Calculated properties

| compound | symmetry | system | method | remark | volume per atom [Å^3/atom] | lab value |
|---|---|---|---|---|---|---|
| calcium orthosilicate (Ca2SiO4) | I4/mmm | under 16 GPa pressure | WC | - | 10 | Ca2SiO4 (P21/c) at ambient pressure: volume 12.36 Å³/atom (diffraction) |
| CSi5 | R32 | - | GFN1-xTB (tight binding) | - | 18 | - |
| Zn3Cd2S2Te3 | R3m | ε_biax = +2% in the (0001) plane | PET-OMat-S+D3(BJ) (machine-learned potential) | - | 28 | - |
| Pb2Sn2SeTe3 | C2/m | - | MACE-MPA-0 (machine-learned potential) | - | 33 | - |
| Zn2Cd2STe3 | R3m | - | Stillinger-Weber (force field) | - | 28 | - |
| HgPbSSe | P3m1 | - | PBEsol | - | 31 | - |
| PdSn3P4 (palladium tin phosphide) | Amm2 | - | SevenNet-l3i5 (machine-learned potential) | - | 25 | - |
| AgTiSnS4 (silver titanium tin sulfide) | Imma | ε_[001] = -1%, uniaxial | r2SCAN | - | 21 | - |
| Rb2CsPO4 | I-42m | - | r2SCAN | - | 21 | - |
| Nb2WGe2 (niobium tungsten germanide) | P4/mbm | - | PBEsol | - | 16 | - |
| Na2HgSnSe4 (sodium mercury tin selenide) | I-42m | - | HSE06 | - | 26 | - |
| Al2CoIr2FeZr2 | P-4m2 | ε_[001] = +1.5%, uniaxial | r2SCAN | doubtful | 15 | - |
| Y4SiO8 | C2/m | - | PBEsol | - | 13 | - |
| Ti6Co5Cu intermetallic | Immm | - | EAM (force field) | - | 14 | - |
| TaNb2Mo3 intermetallic | P4/mmm | - | PBEsol | - | 16 | - |
| LuInSc2Tl4Se8 | C2/m | at 2 GPa | PBEsol | - | 25 | - |
| Ga2Ir2Fe2TiZr | P-4m2 | P-4m2 configuration, 100% heteroatomic pairs | r2SCAN | - | 14 | - |
| Hf5In3 intermetallic | Cmmm | - | HSE06 | - | 22 | - |
| BaBiS3 (barium bismuth sulfide) | Pm-3m | - | WC | - | 28 | - |
| C5H3Cl2N | Fmm2 | - | rVV10 | - | 13 | - |
| Rb2NbBr6 | Fm-3m | - | rSCAN | - | 33 | - |
| Y6In3O2 (yttrium indium oxide) | I4/mmm | - | HSE06 | - | 25 | - |
| Zn2GeO4 | R-3 | -2% uniaxial strain along [0001] | r2SCAN | - | 13 | unstrained Zn2GeO4 (R-3): volume 13.41 Å³/atom (diffraction) |
| VRb3SeTe3 | R3m | - | LDA | - | 36 | - |